Calculations on In3GaP3As (space group R3m) (-2% biaxial strain in the (0001) plane) with LAK yield a calculated smallest direct gap of 1.007 eV.
Calculations on CsCNS (space group Pnma) (+1.2% shear strain between [010] and [001]) with PBEsol+D3(BJ) yield a calculated smallest direct gap of 3.930 eV.
With HSE06@PBE, we obtain for GaAlTe3 (space group Cm) a calculated smallest direct gap of 1.074 eV.
With GLLB-SC, we obtain for a freestanding sheet of BiSb3SeTe5 a calculated smallest direct gap of 1.471 eV.
With GFN1-xTB (tight binding), we obtain for a freestanding sheet of molybdenum diselenide (+2% uniaxial strain in its plane, at right angles to a shortest lattice vector, other dimensions held) a calculated smallest direct gap of 1.196 eV.
Experiment gives BeSe (zincblende, F-43m) a smallest direct gap of 5.5 eV (direct gap at zone centre). With HSE06@PBE, we obtain for wurtzite beryllium selenide (space group P6_3mc) a calculated smallest direct gap of 5.032 eV.
Calculations on ordered MgSe0.25Te0.75 (space group P3m1) (-1% biaxial strain in the (0001) plane) with HSE06@PBE yield a calculated smallest direct gap of 2.679 eV.
In the lab, Ga2AlN3 (alloy, P63mc) shows a band gap of 4.09 eV (film, photoluminescence peak). Calculations on Ga2AlN3 (space group P3m1) (-1% biaxial strain in the (11-20) plane) with HSE06@PBE yield a calculated smallest direct gap of 3.858 eV.
Calculations on RbLuAsI (space group R3m) (at 1 GPa) with PBEsol yield a calculated smallest direct gap of 1.921 eV.
Calculations on ScBN2 (space group Pmm2) with r2SCAN+rVV10 yield a calculated smallest direct gap of 1.125 eV.
Calculations on Ge2STe (space group Pm) with PBE yield a calculated smallest direct gap of 0.439 eV.
In experiments on unstrained YNbO4 (monoclinic fergusonite, C2/c), the band gap is 4.55 eV (powder, UV-vis diffuse reflectance). With PBEsol, we obtain for yttrium niobate (space group P2_1/c) (-1.5% biaxial strain in the (100) plane, other dimensions held) a calculated smallest direct gap of 2.255 eV.